Compound  Symmetry  System  Method  Result  measured
LiGdSi2N4  I-4  pH: 7  a Pourbaix diagram (r2SCAN, with tabulated energies of ions and oxides)  aqueous decomposition free energy ΔG_pbx at 1.23 V and pH 7 3.14 eV atom⁻¹; dissolved plus gaseous atom fraction on an O- and H-free basis (pH = 7, E = 1.23 V) 100 %; V(O-containing solid products)/V(parent) at pH 7, E = 1.23 V 0.0  -
trigonal Cs₂Zr₉Ru₁₂Al₅Sb₂  #156  -  DFT-r2SCAN  formation energy per atom -0.63 eV atom⁻¹  -
monoclinic RuTaO₅  #13  -  DFT-r2SCAN  cell volume per atom 11.3 A^3/atom  -
UO2Cl2·H2O  P21/m  -  DFT-HSE06  calculated band gap 4.23 eV  -
orthorhombic WAlSi(010) surface  #43  -  the study of adsorption in HSE06+D4 (starting from r2SCAN's structures)  HSE06+D4 adsorption energy of hydrogen -0.66 eV; HSE06+D4 adsorption energy of nitrogen -1.49 eV; hydrogen adsorption energy minus nitrogen adsorption energy using HSE06 with the D4 dispersion correction 0.83 eV  -
InVO₄-III  -  -  DFT-HSE06  calculated band gap 4.70 eV  -
Y3CuSnS7  P63  -  DFT-r2SCAN  ρ 4.36 g/cm^3; E_compound − E_competing phases 17 meV atom⁻¹; atomisation energy per atom 5.00 eV atom⁻¹  density = 4.468 g/cm³ (hexagonal, X-ray density)
zinc-blende AlAs  F-43m  -  DFT-r2SCAN  ρ 3.70 g/cm^3; E_compound − E_competing phases -626 meV atom⁻¹; atomisation energy per atom 3.86 eV atom⁻¹  density = 3.76 g/cm³ (zincblende), cohesive energy = 3.78 eV per atom (bulk 3D crystal)
rhombohedral Li₂SbAsO₆  #146  -  G0W0 with spin-orbit coupling  calculated band gap 6.19 eV  -
monoclinic ZnHfTa₂O₈  #15  -  DFT-HSE06  formation energy per atom -2.90 eV atom⁻¹  -
orthorhombic CsKZnPH  #36  -  DFT-r2SCAN  ρ 3.39 g/cm^3; E_compound − E_competing phases 47 meV atom⁻¹; atomisation energy per atom 2.18 eV atom⁻¹  -
orthorhombic InGaN₂(320) surface  #33  -  DFT-r2SCAN  specific surface energy 1.68 J m⁻²  -
orthorhombic PtSbAs  #62  -  DFT (LDA)  compression modulus 94 GPa  -
Rh4Pd2Pt  R-3m  (0001) surface  DFT-r2SCAN  work function φ 5.28 eV  -
orthorhombic NaBC  #64  -  DFT-r2SCAN  compression modulus 113 GPa  -
cubic Ge₆SiO₈  #216  -  DFT-r2SCAN  compression modulus 44 GPa  -